{"compound": "CdPTe₃", "space_group": "C2/m, no. 12", "method": "HSE06@PBE", "calculated bandgap [eV]": 0.93}
{"compound": "ordered Si₀.₅Ge₀.₅", "space_group": "R3m, no. 160", "method": "DFT (PBEsol)", "volume [Å3/atom]": 21.3}
{"compound": "NZr", "space_group": "P6₃/mmc, no. 194", "system": "[112̄0], [0001] shear strain component = +1.5%", "method": "DFT (PBE)", "avg. NN distance rNN [Å]": 2.279, "minimum distance from N to its nearest neighbors [Å]": 2.279, "maximum first-shell bond length around nitrogen [Å]": 2.308}
{"compound": "Rh", "space_group": "P63/mmc", "method": "DFT (PBEsol)", "remark": "doubtful", "Fermi-surface average of vF [10⁵ m/s]": 4.240}
{"compound": "8H-SZn", "system": "+2.4% biaxial strain parallel to (0001), zero out-of-plane strain", "method": "PET-OMat-S (machine-learned potential)", "total energy per atom referenced to zero strain [meV per atom]": 11.70, "direction-averaged in-plane stress σip (positive for tension) [GPa]": 3.645}
{"compound": "antiperovskite Fe₃MnN", "method": "DFT (LDA)", "magnetic moment per atom [μ_B/atom]": 1.98}
{"compound": "AgZn", "space_group": "P4/mmm, no. 123", "system": "[110], [001] shear strain component = +1.5%", "method": "DFT (PBE)", "DOS within ~0.2 eV of EF [states/eV per atom]": 0.253, "Fermi-surface average of vF [10⁵ m/s]": 14.11, "total energy per atom referenced to zero strain [meV per atom]": 0.622, "tangential stress [GPa]": 0.777}
{"compound": "Pt₃SSe₇V", "space_group": "P3m1, no. 156", "method": "DFT (LDA)", "magnetic moment per atom [μ_B/atom]": 0.12}
{"compound": "cubic ZrO2", "space_group": "Fm-3m", "method": "vdW-DF-cx", "volume [Å3/atom]": 11.0, "observed": "volume = 10.99 Å³/atom (diffraction)"}
{"compound": "rocksalt PbTe", "space_group": "Fm3̄m, no. 225", "system": "+2.4% (111) biaxial strain", "method": "DFT (LDA)", "a-axis length [Å]": 6.437, "mass per unit volume [g cm⁻³]": 8.350, "avg. NN distance rNN [Å]": 3.219, "minimum distance from Te to its nearest neighbors [Å]": 3.219, "maximum first-shell bond length around tellurium [Å]": 3.219, "lattice strain perpendicular to the (111) planes [%]": -2.639, "observed": "unstrained PbTe (Fm-3m): a = 6.466 Å, density = 8.16 g/cm³ (given as specific gravity)"}
{"compound": "rock-salt BaSe", "space_group": "Fm-3m", "method": "PET-OMat-S (machine-learned potential)", "volume [Å3/atom]": 37.4, "observed": "volume = 35.94 Å³/atom (diffraction)"}
{"compound": "AlC₄SiTi₆", "space_group": "P6̄m2, no. 187", "system": "+2% (0001) biaxial strain", "method": "PET-OMAD-S (machine-learned potential)", "total energy per atom referenced to zero strain [meV per atom]": 10.65, "direction-averaged in-plane stress σip (positive for tension) [GPa]": 6.829}
{"compound": "S₈SnZr₃", "space_group": "Imm2, no. 44", "method": "GFN1-xTB (tight binding)", "remark": "doubtful: it relaxed to a cell whose proportions differ from the given one's by over 8%", "volume [Å3/atom]": 19.6}
{"compound": "thortveitite-type O₇V₂Zn₂", "method": "DFT (PBE)", "minimum distance from V to its nearest neighbors [Å]": 1.700, "maximum first-shell bond length around vanadium [Å]": 1.766}
{"compound": "LuNbO₄", "space_group": "P2₁, no. 4", "method": "PBE0@PBE", "calculated Eg (direct) [eV]": 5.664}
{"compound": "BaCd₂Se₃", "space_group": "Cmmm, no. 65", "system": "pressure: 2 GPa", "method": "MACE-MPA-0 (machine-learned potential)", "volume [Å3/atom]": 30.8}
{"compound": "GdBi", "space_group": "Fm-3m", "system": "-1.6% biaxial strain in the (111) plane", "method": "PET-OMat-S (machine-learned potential)", "volume [Å3/atom]": 32.6}
{"compound": "IIn", "space_group": "Cmcm, no. 63", "system": "+1.6% [010] uniaxial strain", "method": "rev-vdW-DF2", "remark": "doubtful", "directional harmonic mean hole mass ⟨1/mh*⟩⁻¹ [m₀]": 0.282}
{"compound": "ordered Mg₀.₅Zn₀.₅O", "space_group": "P3m1, no. 156", "method": "DFT (r2SCAN)", "VRH shear modulus G [GPa]": 46.34, "E_Hill [GPa]": 124.9, "elastic tensor component C11 [GPa]": 207.7, "elastic tensor component C12 [GPa]": 116.1, "elastic tensor component C13 [GPa]": 102.0}
{"compound": "CrMg₂MoO₈", "space_group": "Amm2, no. 38", "method": "DFT (PBEsol)", "maximum first-shell bond length around oxygen [Å]": 1.792}
{"compound": "AlBiO₆Sc₂", "space_group": "R3, no. 146", "method": "RPBE", "volume [Å3/atom]": 12.2}
{"compound": "Cl₄PtRb₂", "space_group": "P4/mmm, no. 123", "system": "lattice parameters set to Cs₂PtCl₄ values", "method": "DFT (r2SCAN)", "lowest optical-branch frequency at the BZ center (negative for an imaginary mode) [cm^-1]": 45.76}
{"compound": "BC8 Sn", "method": "SevenNet-l3i5 (machine-learned potential)", "energy per atom referenced to the P63/mmc structure [meV per atom]": 29.98}
{"compound": "Ba₃S₂Se", "space_group": "P6̄m2, no. 187", "method": "DFT (PBEsol)", "effective mass of electrons [m₀]": 0.60}
{"compound": "Re3Rh5", "space_group": "Pmm2", "method": "MACE-MPA-0 (machine-learned potential)", "formation energy per atom [eV/atom]": -0.10}
{"compound": "marcasite-type RuTe₂", "space_group": "Pnnm, no. 58", "system": "+1.2% [100] uniaxial strain", "method": "PET-MAD-S 1.6 (machine-learned potential)", "volume [Å3/atom]": 23.2, "observed": "unstrained RuTe2 (Pnnm): volume = 22.66 Å³/atom (diffraction)"}
{"compound": "Zr2AlC MAX phase", "space_group": "P63/mmc", "system": "-2% biaxial strain in the (0001) plane", "method": "r2SCAN+rVV10", "DOS within ~0.2 eV of EF [states/eV per atom]": 0.323}
{"compound": "NbOTe", "space_group": "Pmn2₁, no. 31", "system": "pressure: 5 GPa", "method": "DFT (PBE)", "calculated bandgap [eV]": 0.00}
{"compound": "AlGaInP₃", "space_group": "P3m1, no. 156", "system": "-1% (0001) biaxial strain", "method": "DFT (PBEsol)", "remark": "without LO-TO splitting", "highest Γ-point phonon frequency [cm^-1]": 439}
{"compound": "Al₂AsGa₂Sb₃", "space_group": "Amm2, no. 38", "method": "PBE+D3", "remark": "doubtful: the gap is so narrow that the bands may be inverted", "effective mass of electrons [m₀]": 0.03}
{"compound": "Mn₂Th", "space_group": "P6₃/mmc, no. 194", "system": "ferromagnetic (112̄0) planes stacked antiferromagnetically", "method": "DFT (PBEsol)", "magnetic moment per atom [μ_B/atom]": 0.07}
{"compound": "ordered Cd₀.₂Mg₀.₈S", "space_group": "R3m, no. 160", "method": "MACE-MPA-0 (machine-learned potential)", "formation energy per atom [eV/atom]": -1.26}